ordered Pt$_3$Si$_{0.5}$Ge$_{1.5}$ (C2/m, #12), -0.8% uniaxial strain along [100] / PET-OMAD-S (machine-learned potential) (remark: without LO-TO splitting) / top optical phonon: 270 cm-1
trigonal lithium niobate, -0.5% biaxial strain in the (11-20) plane / GW (G0W0 from HSE06) / theoretical band gap: 5.69 eV; vs experimental value: unstrained LiNbO3 (R3c): band gap = 4.0 eV (approximate value)
AgHg$_2$GaSeS$_3$ (Cm, #8) / HSE06 / mean electron mass: 0.10 m_e
BaCaBiAsO$_6$ (R3, #146) / r2SCAN (remark: doubtful: two programs disagree under PBEsol) / theoretical band gap: 2.35 eV
Au2AgPd2Sn (P-4m2) / HSE06 / density of states within about 0.2 eV of the Fermi level: 0.310 states/eV per atom
BaCdO2 (P3121) / HSE06 / theoretical smallest direct gap: 3.021 eV / shear modulus (Hill average): 21.15 GPa / Young's modulus (Hill average): 58.06 GPa / elastic constant C11: 112.0 GPa / elastic constant C12: 72.12 GPa / elastic constant C13: 55.09 GPa
ordered BaHf$_{0.75}$Ti$_{0.25}$O$_3$ (Amm2, #38) / r2SCAN / volume: 14.3 Å³/atom
2H-vanadium ditelluride / rVV10 / lowest optical phonon at the zone centre (negative if imaginary): 21.21 cm⁻¹
PdRhIn2 (Fm-3m) / LDA / bulk modulus: 172 GPa
yttrium zirconium scandium phosphide Y$_2$ZrScP$_2$ (Immm, #71) / PET-OMAD-S (machine-learned potential) / lowest optical phonon at the zone centre (negative if imaginary): 130.4 cm⁻¹
bismuth chromium fluoride BiCrF$_6$ (R$\bar{3}$, #148) / r2SCAN (remark: doubtful: two programs disagree under PBEsol) / volume: 14.6 Å³/atom
Sn4TiS4Se6 (P3m1) / rVV10 (remark: without LO-TO splitting) / top optical phonon: 307 cm-1
NaBiTi2O6 (Imm2) / vdW-DF3-opt1 / theoretical band gap: 2.29 eV; vs experimental value: Bi0.5Na0.5TiO3 (rhombohedral perovskite, R3c): band gap = 3.3 eV
half-Heusler TaRuSb / PBEsol / theoretical smallest direct gap: 1.827 eV
barium silver oxide BaAgO$_2$ (Cmmm, #65) / WC / density of states within about 0.2 eV of the Fermi level: 0.478 states/eV per atom
rubidium zinc aluminum sulfide RbZn$_2$AlS$_4$ (I$\bar{4}$2m, #121) / HSE06 / theoretical smallest direct gap: 2.533 eV
hafnium vanadium indium carbide HfV$_2$InC (P4/mmm, #123) / r2SCAN+SOC / volume: 14.9 Å³/atom
AuGeAs (R3m, #160) / PBEsol / theoretical smallest direct gap: 1.206 eV
AuPbAsO$_4$ (P$\bar{1}$, #2) / EV93 / mean electron mass: 0.70 m_e
LuAgSe2 (P2/m) / vdW-DF2 / hole mass (harmonic mean over directions): 0.298 m_e
magnesium zinc oxide Mg$_2$ZnO$_3$ (P3m1, #156), at 6 GPa / vdW-DF2 / volume: 12.0 Å³/atom
Hf$_2$ZrSe$_4$S$_2$ (Cm, #8) / optB88-vdW / hole mass (harmonic mean over directions): 0.694 m_e
IrPS (P2$_1$3, #198), +1.2% uniaxial strain along [001] / PBEsol / energy relative to the unstrained cell: 2.840 meV/atom / uniaxial stress, positive in tension: 5.049 GPa
LiPd2H (Fd-3m) / MACE-MPA-0 (machine-learned potential) / lowest optical phonon at the zone centre (negative if imaginary): -100.6 cm⁻¹
zirconium tin sulfide ZrSn$_2$S$_6$ (C2/m, #12) / optB86b-vdW / hole mass (harmonic mean over directions): 0.478 m_e
Zr2InN (R3m) / AM05 / energy of formation: -1.27 eV/atom
MoSi2-type Ti$_2$Pd (I4/mmm, #139), -2.25% uniaxial strain along [100] / r2SCAN / density of states within about 0.2 eV of the Fermi level: 0.622 states/eV per atom / mean Fermi velocity: 4.226 10⁵ m/s / energy relative to the unstrained cell: 4.074 meV/atom / uniaxial stress, positive in tension: -3.487 GPa
barium cadmium magnesium telluride BaCdMgTe$_3$ (Cmcm, #63) / r2SCAN / lowest optical phonon at the zone centre (negative if imaginary): 25.53 cm⁻¹ / mean electronic relative permittivity: 7.480 / long-wavelength refractive index (mean over directions): 2.735
intermetallic LaScNi$_2$Sn$_2$ (P$\bar{3}$m1, #164), at 3 GPa / r2SCAN+SOC / volume: 20.3 Å³/atom
intermetallic Nb$_8$Tl (Fmmm, #69) / HSE06 / theoretical band gap: 0.00 eV
intermetallic FeRuPt$_4$ (Cmmm, #65) / HSEsol / theoretical band gap: 0.00 eV
intermetallic Ta$_2$NiAu (P4mm, #99) / RPA@r2SCAN / energy of formation: -0.14 eV/atom